Ag1 Au1 Cu2 (P4/mmm)
functional: EAM (force field)
volume: 14.6 Å³ per atom

Ga2Se3 (I41md)
functional: DFT (PBEsol)
volume: 27.7 Å³ per atom
experiment: Ga2Se3 (Cc): volume 24.56 Å³/atom (diffraction)

Si2 Ta2 V1 (P4/mbm)
functional: mBEEF
volume: 14.5 Å³ per atom

Mo6 Ta1 Ti2 (C2/m)
functional: EAM (force field)
volume: 16.2 Å³ per atom

Ca1 Cd1 Rb4 Sn2 (C2/m)
functional: DFT (PBEsol)
volume: 43.8 Å³ per atom

CoCuAl2 (Cmme)
functional: DFT (PBEsol)
volume: 12.1 Å³ per atom

Ba2 Hf1 Se4 (P2_1/m)
functional: DFT (PBEsol)
volume: 32.0 Å³ per atom

Al3 Cr2 (P4_132)
functional: SevenNet-0 (machine-learned potential)
volume: 14.0 Å³ per atom

Ag4 Mg1 Ni1 Pd3 (Imm2)
functional: DFT (r2SCAN)
volume: 15.6 Å³ per atom

Mg2 S3 Te1 Zn2 (Cm)
functional: DFT (r2SCAN)
volume: 23.3 Å³ per atom

As1 Ba1 F1 Hg1 (P4/nmm)
functional: DFT (PBEsol)
volume: 22.5 Å³ per atom

Sc2Rh4ZnGa (P4/mmm)
functional: BEEF-vdW
volume: 15.3 Å³ per atom

Co2 Ir1 Ni1 (P-6m2)
functional: DFT (PBEsol)
volume: 11.7 Å³ per atom

Cu2 Hg1 S1 Sn1 Te3 (Cm)
functional: DFT (r2SCAN)
volume: 27.9 Å³ per atom

Al2 Ga2 P3 Sb1 (Pm)
functional: SevenNet-0 (machine-learned potential)
volume: 22.6 Å³ per atom

O6 Sc1 Ta1 Zr1 (P4_2nm)
functional: DFT (r2SCAN)
volume: 12.2 Å³ per atom

L12 MnPt3 (Pm-3m)
functional: DFT (r2SCAN)
volume: 14.9 Å³ per atom
experiment: volume 14.83 Å³/atom (diffraction)

Ac1 Bi2 K1 Li2 (P-3m1)
functional: PET-OMat-S (machine-learned potential)
volume: 32.5 Å³ per atom

Cu1 F1 Se1 Sr1 (P4/nmm)
functional: DFT (PBEsol)
volume: 17.7 Å³ per atom
experiment: volume 18.25 Å³/atom (diffraction)

Co6 Ni6 Pd3 Pt1 (Fmm2)
functional: EAM (force field)
volume: 12.0 Å³ per atom

ScAlSe3 (Cmc21)
functional: rev-vdW-DF2
volume: 23.6 Å³ per atom

Ge1 Si2 Ta3 Ti3 (P-62m)
functional: vdW-DF2
volume: 16.9 Å³ per atom

S1 Sb2 Te2 (Pm)
functional: HSE06+D3
volume: 30.7 Å³ per atom

Co3NiAl3 (R3m)
functional: PET-OMat-S (machine-learned potential)
volume: 12.4 Å³ per atom